WPd4 (R-3m, rhombohedral) was studied in r2SCAN, where its volume equals 15 Å³ per atom.
Zn2Hg2SeTe3 (P3m1, trigonal) (-2.4% biaxial strain in the (10-10) plane) was studied in WC, where its volume equals 29 Å³ per atom.
Within HSE06, Sc6CuAuIn4 (I4/mmm, tetragonal) (+3% biaxial strain in the (001) plane) is found to have a volume of 22 Å³ per atom.
Within SCAN, RbBC (P63/mmc) is found to have a volume of 13 Å³ per atom.
TaNbMo6 (P4/mmm) (+1% biaxial strain in the (100) plane) was studied in r2SCAN, where its volume equals 16 Å³ per atom.
Zr2N (I4_1/amd, tetragonal) (+1.5% biaxial strain in the (001) plane) was studied in mBEEF, where its volume equals 17 Å³ per atom.
Within r2SCAN, TaSiP (P4/nmm, tetragonal) is found to have a volume of 15 Å³ per atom.
Within PET-OMat-S (machine-learned potential), YbAgSb (F-43m) is found to have a volume of 25 Å³ per atom. When YbAgSb (Pnma) is measured, the volume is 24.57 Å³/atom (diffraction).
Within HSE06, Ta3Pt (Pm-3n, cubic) is found to have a volume of 17 Å³ per atom.
MnFeNiGa (F-43m) was studied in MACE-MPA-0 (machine-learned potential), where its volume equals 12 Å³ per atom.
Within r2SCAN, Hf2WAu (Cmmm, orthorhombic) is found to have a volume of 19 Å³ per atom.
RbAg2H2F (I4/mmm, tetragonal) was studied in SevenNet-l3i5 (machine-learned potential), where its volume equals 16 Å³ per atom.
Within AM05, PdZn3 (Cmcm) is found to have a volume of 14 Å³ per atom.
Within r2SCAN, In2GaAlAs3P (Cm, monoclinic) is found to have a volume of 25 Å³ per atom.
Within r2SCAN, rubidium iodate (RbIO3) (Pmn2_1, orthorhombic) is found to have a volume of 19 Å³ per atom. In the lab, RbIO3 (Pm-3m) shows a volume of 18.47 Å³/atom (diffraction).
NbAl (Cmmm) was studied in r2SCAN, where its volume equals 17 Å³ per atom.
Within GAM, Ni3In2Se2 (R-3m, rhombohedral) (at 4 GPa) is found to have a volume of 17 Å³ per atom.
diindium selenide (In2Se) (P-3m1, trigonal) (-0.5% biaxial strain in the (11-20) plane) was studied in MACE-MPA-0 (machine-learned potential), where its volume equals 28 Å³ per atom.
Hf4PtPd (P4/mmm, tetragonal) was studied in LDA, where its volume equals 18 Å³ per atom.
Within PBEsol, K2PtS2 (Immm, orthorhombic) is found to have a volume of 24 Å³ per atom. Measurements on K2PtS2 (Immm) find a volume of 23.82 Å³/atom (diffraction).
Within PBEsol, PbSi6C7 (R3m, rhombohedral) is found to have a volume of 11 Å³ per atom.
Within vdW-DF3-opt2, GaAl2P3 (Imm2) is found to have a volume of 21 Å³ per atom.
Within PBEsol, Na2LiH3I2ClBr3 (P1, triclinic) is found to have a volume of 28 Å³ per atom.
Ni2Ga2Al (P-3m1, trigonal) was studied in r2SCAN, where its volume equals 13 Å³ per atom.
Within HSE03, ScPdCuGe2 (I-4m2, tetragonal) is found to have a volume of 17 Å³ per atom.
Within LDA, Ca2AuPd (P4/mmm, tetragonal) is found to have a volume of 21 Å³ per atom.
Hg2C2P3N (P2_1, monoclinic) was studied in rVV10, where its volume equals 23 Å³ per atom.
Within PBEsol, Zr3TiN (Pm-3m, cubic) is found to have a volume of 18 Å³ per atom.
ScGaAl2N4 (P3m1, trigonal) (at 6 GPa) was studied in PBEsol, where its volume equals 11 Å³ per atom.
Ni2CuAl (Fmmm) was studied in HSE06, where its volume equals 11 Å³ per atom.
Ga3BN2P2 (P3m1, trigonal) was studied in r2SCAN, where its volume equals 14 Å³ per atom.
Cd4SSe2Te (Pmm2, orthorhombic) was studied in LDA, where its volume equals 28 Å³ per atom.